Simulation summary

PBE0@PBE predicts that tetragonal platinous sulfide (1 0 1) (film thickness 15.3 Å) has a calculated lowest direct band-gap energy E_dir of 2.156 eV. As measured, bulk PtS (P42/mmc) has a band gap of 0.64 eV (thermal gap).
HSE06@PBE gives the (010) surface of In2AlP3 (Imm2) (6.1 Å film) a calculated lowest direct band-gap energy E_dir of 1.669 eV.
DFT-LDA predicts that a nanosheet of BiSbSeTe₂ (No. 160) (2L) has a calculated lowest direct band-gap energy E_dir of 0.470 eV.
r2SCAN+D3(BJ) predicts that a nanosheet of ordered GaSe₀.₅S₀.₅ (No. 156) (2L) has a calculated lowest direct band-gap energy E_dir of 2.305 eV.
HSE06@PBE gives a sheet of ZrMo2O8 (P-3m1) (2 layers) a calculated lowest direct band-gap energy E_dir of 5.116 eV.
DFT-LDA gives hexagonal zinc monoselenide (101̄0) (film thickness 13.8 Å) a calculated lowest direct band-gap energy E_dir of 1.579 eV. When bulk ZnSe (wurtzite, P63mc) is measured, the band gap is 2.8 eV (300 K, direct).
r2SCAN+rVV10 predicts that a (112̄0)-cut slab of KCaCO₃F (approximately 8 Å thick, with Se on the outermost O sites) has a calculated lowest direct band-gap energy E_dir of 3.264 eV.
DFT (PBEsol) gives the (110) surface of zinc-blende SiGe (F-43m) (9.8 Å film, hydrogen-capped) a calculated lowest direct band-gap energy E_dir of 0.981 eV.
r2SCAN+D3(BJ) predicts that a nanosheet of CdI2-type magnesium diiodide (No. 164) (4L) has a calculated lowest direct band-gap energy E_dir of 4.627 eV.
TPSS gives the (001) surface of TiO2 (Pnma) (13.5 Å film) a calculated lowest direct band-gap energy E_dir of 2.901 eV. In experiments on bulk TiO2 (anatase, I41/amd), the smallest direct gap is 3.5 eV.
hybrid DFT (HSE06) predicts that TiGeO₄ (0 0 1) (No. 113) (film thickness 17.6 Å) has a calculated lowest direct band-gap energy E_dir of 3.273 eV.
DFT (r2SCAN) predicts that In₂GaSe₃ (No. 1) has a calculated lowest direct band-gap energy E_dir of 0.991 eV.
hybrid DFT (HSE06) gives GeSiN₂O (0 0 1) (No. 4) (film thickness 14.4 Å) a calculated lowest direct band-gap energy E_dir of 4.503 eV.
DFT (PBEsol) predicts that ordered Ge₀.₂₅Si₀.₇₅ (0 1 0) (No. 44) (slab thickness 12.8 Å, H-passivated) has a calculated lowest direct band-gap energy E_dir of 0.584 eV.
HSE03 predicts that BiSb₃S₂Te₄ (0 1 0) (No. 8) (film thickness 6.3 Å) (remark: doubtful: the cells may differ in a second way, such as a distortion that only some of them made, so their differences needn't come from the stated change) has a calculated lowest direct band-gap energy E_dir of 0.253 eV.
DFT (PBEsol) predicts that ordered PbSe₀.₅Te₀.₅ (0 1 0) (No. 26) (film thickness 15.0 Å) has a calculated lowest direct band-gap energy E_dir of 0.623 eV. When bulk PbSe0.5Te0.5 (alloy, Fm-3m) is measured, the band gap is 0.3 eV (300 K, optical gap).